zinc nickel chromium oxide (Zn₇Ni₈CrO₁₆) (C2/m, #12)
functional: r²SCAN+U
V/N: 9.5 Å3/atom

zirconium indium antimonide (Zr₁₀In₃Sb₃) (Fmm2, #42)
functional: DFT (r2SCAN)
V/N: 22.4 Å3/atom

Ca-Mg-Pt compound Ca₂Mg₁₂Pt₇ (P6̄, #174)
functional: DFT (r2SCAN)
V/N: 19.4 Å3/atom

gallium selenide (GaSe) (I4/mmm, #139)
functional: r²SCAN+rVV10
V/N: 20.1 Å3/atom
lab value: GaSe (P63/mmc): volume 24.13 Å³/atom (diffraction)

bismuth indium selenide (BiInSe₃) (R3m, #160)
functional: DFT (r2SCAN)
V/N: 28.3 Å3/atom

barium cobalt oxide (BaCoO₃) (C2/m, #12)
functional: DFT (r2SCAN)
V/N: 12.6 Å3/atom
lab value: BaCoO3 (P-6m2): volume 13.11 Å³/atom (diffraction)

Pd-Cu-Al compound Pd₃CuAl (Cmmm, #65)
functional: DFT (r2SCAN)
V/N: 13.9 Å3/atom

aluminum tin vanadium oxide (Al₁₆Sn₇VO₃₂) (Cm, #8)
functional: DFT (r2SCAN)
V/N: 13.8 Å3/atom

LaCoAsH (P4/nmm)
functional: DFT (r2SCAN)
V/N: 16.2 Å3/atom

barium tin sulfide (BaSnS₃) (Pnma, #62)
functional: r²SCAN+rVV10
V/N: 24.4 Å3/atom

CoMo₃Sb₄O₄F₃₆ (P1, #1)
functional: r²SCAN+rVV10
V/N: 13.9 Å3/atom

TiOsSi (Ima2)
functional: DFT (r2SCAN)
V/N: 14.2 Å3/atom

nickel manganese oxide (Ni₁₈MnO₂₀) (I4/mmm, #139)
functional: r²SCAN+U
V/N: 9.3 Å3/atom

yavapaiite-type BaTi(PO₄)₂
functional: DFT (r2SCAN)
V/N: 13.9 Å3/atom

wurtz-stannite Li₂CdGeO₄
functional: DFT (r2SCAN)
V/N: 11.6 Å3/atom
lab value: volume 11.65 Å³/atom (diffraction)

AgBi7Ge8Te20 (P1)
functional: r²SCAN+rVV10
V/N: 30.5 Å3/atom